Simulation summary

| crystal | space group | system | theory | remark | result | expt. |
|---|---|---|---|---|---|---|
| TaGeW2Si2 | Amm2 | at 20 GPa | HSE06 | - | atomic volume 13.8 Å³ per atom | - |
| Co2Pt4AuCu | P4mm | -3% biaxial strain in the (110) plane | PET-OMat-S (machine-learned potential) | - | atomic volume 14.0 Å³ per atom | - |
| Cd2Zn5S4Se3 | R3m | - | r2SCAN | - | hole effective mass (harmonic mean over directions) 0.479 m0 | - |
| ordered Zr0.5Ti0.5Co | Fm-3m | -0.8% biaxial strain in the (111) plane | LDA | - | net spin moment 0.00 μ_B/atom | - |
| Ti5Pb | Cmmm | - | r2SCAN | - | D(E) averaged from about 0.2 eV below to about 0.2 eV above E_F 1.125 states/eV per atom; Voigt–Reuss–Hill shear modulus 52.58 GPa; Young's modulus E in the Hill approximation 136.4 GPa; ν_H 0.297; isotropic aggregate V_P 5.184 km s⁻¹; isotropic aggregate V_S 2.784 km s⁻¹ | - |
| Ni2Ag6In | Immm | - | PBEsol | - | B_0 130 GPa | - |
| Sr3Ru2O7 | I4/mmm | - | r2SCAN+D3(BJ) | - | D(E) averaged from about 0.4 eV below to about 0.4 eV above E_F 0.258 states/eV per atom; spin polarisation near the Fermi level -82.53 %; largest on-site spin moment 1.253 μB | - |
| TiGaF6 | R-3 | - | SevenNet-0 (machine-learned potential) | without LO-TO splitting | highest-frequency Γ mode without LO–TO splitting 540 1/cm | - |
| MgIn7 | Fm-3m | - | LAK | doubtful | D(E) averaged from about 0.2 eV below to about 0.2 eV above E_F 0.303 states/eV per atom | - |
| SbInPAs | R3m | - | LDA | - | D(E) averaged from about 0.2 eV below to about 0.2 eV above E_F 0.170 states/eV per atom; ⟨v_F⟩ 3.981 10⁵ m/s | - |
| Zr2Ir2Cu | C2/c | on the lattice of Zr2Co2Cu | r2SCAN+rVV10 | - | calculated energy gap 0.00 eV | - |
| Be2Zn5S5Se2 | R3m | - | PBEsol | - | formation energy per atom -0.78 eV/atom | - |
| PbNbO3 | Pm-3m | - | MN15-L | - | D(E) averaged from about 0.2 eV below to about 0.2 eV above E_F 0.362 states/eV per atom | - |
| Fe3Co4Sn | P4/mmm | - | AM05 | - | D(E) averaged from about 0.2 eV below to about 0.2 eV above E_F 1.004 states/eV per atom; spin polarisation near the Fermi level -62.46 %; largest on-site spin moment 2.754 μB | - |
| In4Ga3As6Sb | R3m | - | SevenNet-l3i5 (machine-learned potential) | without LO-TO splitting | highest-frequency Γ mode without LO–TO splitting 230 1/cm | - |
| Bi2WO6 | Aea2 | - | HSE06 | - | atomic volume 14.1 Å³ per atom | Bi2WO6 (Pca21): volume = 13.53 Å³/atom (296 K, diffraction) |
| CrB-type YGe | - | - | AM05 | - | D(E) averaged from about 0.2 eV below to about 0.2 eV above E_F 0.496 states/eV per atom; ⟨v_F⟩ 4.785 10⁵ m/s | - |
| Hf2TiO5 | Cmc21 | at 8 GPa | PBEsol+U | doubtful: the cells may differ in a second way, such as a distortion that only some of them made, so their differences needn't come from the stated change | net spin moment 0.25 μ_B/atom | - |
| ordered CdS0.5Te0.5 | R3m | R3m order with 12% unlike pairs | PBEsol | doubtful: it includes the strain energy of another functional's geometry | formation energy per atom -0.42 eV/atom | - |
| WCo2 | Fd-3m | - | r2SCAN | - | elastic tensor component C44 91.08 GPa; largest on-site spin moment 1.813 μB; ν_H 0.336; isotropic aggregate V_P 5.061 km s⁻¹; isotropic aggregate V_S 2.516 km s⁻¹; Debye characteristic temperature from elastic data 364.4 K | - |
| Cr2HfTaC2N2 | C2/m | - | HSE06 | - | calculated energy gap 0.00 eV | - |
| NiAlPb | F-43m | - | PBEsol | - | atomic volume 18.2 Å³ per atom | - |
| Mg2Zr4CN | P-3m1 | - | PET-OMAD-S (machine-learned potential) | - | atomic volume 18.0 Å³ per atom | - |
| ZnIn2SnP4 | Amm2 | - | WC | doubtful: it includes the strain energy of another functional's geometry | energy difference ΔE with respect to the I-42m ordered configuration 23.82 meV atom⁻¹ | - |
| LaNiO2 | P4/mmm | at 5 GPa | r2SCAN | - | D(E) averaged from about 0.2 eV below to about 0.2 eV above E_F 0.124 states/eV per atom; spin polarisation near the Fermi level 59.05 %; largest on-site spin moment 0.920 μB | - |
| TiRuRhAl | F-43m | - | PET-OMat-S (machine-learned potential) | without LO-TO splitting | highest-frequency Γ mode without LO–TO splitting 310 1/cm | - |
| IrRhCoCu | P3m1 | spins parallel | PBEsol | doubtful | net spin moment 0.67 μ_B/atom | - |
| ZrTiMo2Si2 | Pmn21 | on the lattice of HfZrMo2Si2 | r2SCAN | - | Debye characteristic temperature from elastic data 500.0 K | - |
| PbSb2O6 | P-31m | +1.5% uniaxial strain along [1-100] | LDA | - | atomic volume 14.7 Å³ per atom | unstrained PbSb2O6 (P-31m): volume = 14.49 Å³/atom (diffraction) |
| ordered Zn0.75Hg0.25Se | Pmm2 | - | PBEsol | - | calculated energy gap 0.45 eV | - |
| PdSnS | Pca21 | - | PET-OMat-S (machine-learned potential) | - | lowest optical-branch frequency at the BZ center (negative for an imaginary mode) 40.14 1/cm | - |
| SrAg2Sn2 | P4/nmm | - | HSEsol | - | calculated energy gap 0.00 eV | - |